DFT results

BaSSe2 (space group P-421m, No. 113) by HSE → lattice constant a 7.177 Å, unit cell dimension c 4.352 Å, mass per unit volume 4.849 g/cm^3, ⟨dNN⟩ 2.501 Å, shortest interatomic distance 2.223 Å
AlCsTe2 (space group I4/mcm, No. 140), Ge incorporated on the Al sublattice, 1 in every 8 substituted by r²SCAN → lattice constant a 9.222 Å, unit cell dimension c 7.190 Å, average bond length at the dopant site (4 nearest neighbors) 2.774 Å, change in cell volume per atom 0.446 %
Ca2PdRhSn4 (space group Amm2, No. 38), Mn incorporated on the Rh sublattice, 1 in every 4 substituted by GGA-PBEsol → lattice constant a 7.458 Å, unit cell dimension b 4.352 Å, unit cell dimension c 10.96 Å, average bond length at the dopant site (9 nearest neighbors) 2.908 Å, change in cell volume per atom 0.315 %
Ru3Sn7 (space group Im-3m, No. 229) by r²SCAN → lattice constant a 9.405 Å [measured: a = 9.353 Å (293 K, diffraction)]
STe3Zn4 (space group R3m, No. 160), P incorporated on the Te sublattice (site 2 of 3), 1 in every 12 substituted by r²SCAN → lattice constant a 4.160 Å, unit cell dimension c 41.06 Å, average bond length at the dopant site (4 nearest neighbors) 2.313 Å, change in cell volume per atom -2.388 %
AlCaCu (space group Pnma, No. 62) by r²SCAN → lattice constant a 7.028 Å, unit cell dimension b 4.315 Å, unit cell dimension c 7.795 Å, mass per unit volume 3.670 g/cm^3, ⟨dNN⟩ 2.652 Å, shortest interatomic distance 2.507 Å
Au3Cu5Sn8 (space group P-3m1, No. 164) by r²SCAN → lattice constant a 4.227 Å, unit cell dimension c 20.82 Å
Ga7InSb8 (space group Pmm2, No. 25) by GGA-PBEsol → lattice constant a 4.361 Å, unit cell dimension b 8.739 Å, unit cell dimension c 12.30 Å
A15 AuTa3, La incorporated on the Ta sublattice, 1 in every 24 substituted by r²SCAN → lattice constant a 5.249 Å, average bond length at the dopant site (14 nearest neighbors) 3.148 Å, change in cell volume per atom 2.254 %
LaYAuZn (space group F-43m), Ag substituting for Au, 1 in 8 by r²SCAN → lattice constant a 7.370 Å, average bond length at the dopant site (8 nearest neighbors) 3.224 Å, change in cell volume per atom 0.236 %
YSc7N8 (space group Fm-3m) by r²SCAN → lattice constant a 9.108 Å
AgPt5Si (space group P4/mmm, No. 123), Al incorporated on the Si sublattice, 1 in every 4 substituted by r²SCAN → lattice constant a 3.925 Å, unit cell dimension c 7.134 Å, average bond length at the dopant site (8 nearest neighbors) 2.482 Å, change in cell volume per atom 0.476 %
Ge2NiPt (space group P21/m, No. 11) by r²SCAN → lattice constant a 5.458 Å, unit cell dimension b 3.602 Å, unit cell dimension c 6.064 Å, mass per unit volume 11.12 g/cm^3, ⟨dNN⟩ 2.394 Å, interaxial angle β in the conventional cell 90.01 deg
Ni3PtSi5 (space group P3m1, No. 156), Co incorporated on the Ni sublattice (next to 1 Pt and 7 Si), 1 in every 12 substituted by r²SCAN → lattice constant a 3.743 Å, unit cell dimension c 9.874 Å, average bond length at the dopant site (8 nearest neighbors) 2.346 Å, change in cell volume per atom -0.281 %
Ge2O8SiSn (space group P2/m, No. 10), In incorporated on the Ge sublattice, 1 in every 8 substituted by r²SCAN → lattice constant a 4.447 Å, unit cell dimension b 2.939 Å, unit cell dimension c 9.015 Å, average bond length at the dopant site (6 nearest neighbors) 2.092 Å, change in cell volume per atom 2.520 %
AgNiRu2 (space group Cmmm, No. 65) by r²SCAN → lattice constant a 5.134 Å, unit cell dimension b 8.090 Å, unit cell dimension c 2.635 Å
Sb8Se3 (space group C2/m, No. 12) by r²SCAN+D3(BJ) → lattice constant a 7.277 Å, unit cell dimension b 4.205 Å, unit cell dimension c 21.08 Å
AgCoCu5 (space group I4mm, No. 107) by r²SCAN → lattice constant a 2.598 Å, unit cell dimension c 25.44 Å
Ir7Al (space group Fm-3m) by r²SCAN → lattice constant a 7.669 Å
BaHLiO (space group P4/nmm, No. 129), Na incorporated on the Li sublattice, 1 in every 8 substituted by r²SCAN → lattice constant a 3.915 Å, unit cell dimension c 7.762 Å, average bond length at the dopant site (5 nearest neighbors) 2.194 Å, change in cell volume per atom 1.893 %
Ni, substitutional Sc impurity, 1 in every 27 substituted by r²SCAN → lattice constant a 3.508 Å, average bond length at the dopant site (12 nearest neighbors) 2.521 Å, change in cell volume per atom 2.509 %
Ba3AlSn2O9 (space group P-3m1) by r²SCAN → lattice constant a 5.742 Å, unit cell dimension c 7.043 Å
BrCClN2Sr2 (space group Cm, No. 8), Ga incorporated on the C sublattice, with 12.5% gallium by HSE → lattice constant a 9.945 Å, unit cell dimension b 4.295 Å, unit cell dimension c 7.503 Å, average bond length at the dopant site (2 nearest neighbors) 1.757 Å, change in cell volume per atom 1.352 %
BaCaGa (space group P4/nmm) by GGA-PBEsol → lattice constant a 5.102 Å, unit cell dimension c 8.036 Å, mass per unit volume 3.923 g/cm^3, ⟨dNN⟩ 3.171 Å, shortest interatomic distance 3.115 Å
B6Sr (space group Pm-3m, No. 221) by r²SCAN → lattice constant a 4.191 Å, mass per unit volume 3.441 g/cm^3, ⟨dNN⟩ 1.901 Å, shortest interatomic distance 1.703 Å [measured: a = 4.193 Å, density = 3.39 g/cm³ (288 K)]
NiB4 (space group R-3m) by r²SCAN → lattice constant a 2.903 Å, unit cell dimension c 14.95 Å, mass per unit volume 4.653 g/cm^3, ⟨dNN⟩ 1.754 Å, shortest interatomic distance 1.676 Å
Al3PdTa2 (space group P63/mmc, No. 194) by r²SCAN → lattice constant a 5.174 Å, unit cell dimension c 7.962 Å
ReS4Sn (space group Pmma, No. 51) by r²SCAN+rVV10 → lattice constant a 9.553 Å, unit cell dimension b 3.131 Å, unit cell dimension c 8.129 Å, mass per unit volume 5.916 g/cm^3, ⟨dNN⟩ 2.308 Å, average layer spacing d_avg 8.130 Å
HfS4Sn (space group P3m1, No. 156), Nb incorporated on the Hf sublattice (site 1 of 2), 1 in every 6 substituted by r²SCAN+D3(BJ) → lattice constant a 3.629 Å, unit cell dimension c 23.80 Å, average bond length at the dopant site (6 nearest neighbors) 2.511 Å, change in cell volume per atom -0.932 %
CrV2S4 (space group P-1) by GGA-PBEsol → lattice constant a 3.167 Å, unit cell dimension b 5.763 Å, unit cell dimension c 6.290 Å
Rh3V (space group Pm-3m, No. 221), Ti incorporated on the vanadium sublattice, 1 in every 8 substituted by r²SCAN → lattice constant a 3.780 Å, average bond length at the dopant site (12 nearest neighbors) 2.698 Å, change in cell volume per atom 0.453 %
Bi2Te3-type In2Te3 by r²SCAN+D3(BJ) → lattice constant a 4.269 Å, unit cell dimension c 29.37 Å, mass per unit volume 6.583 g/cm^3, ⟨dNN⟩ 2.932 Å, average layer spacing d_avg 9.789 Å [measured: a = 4.27, c = 29.65 Å (tetradymite type, high-pressure phase); In2Te3 (sphalerite, F-43m): density = 5.8 g/cm³ (high-temperature form)]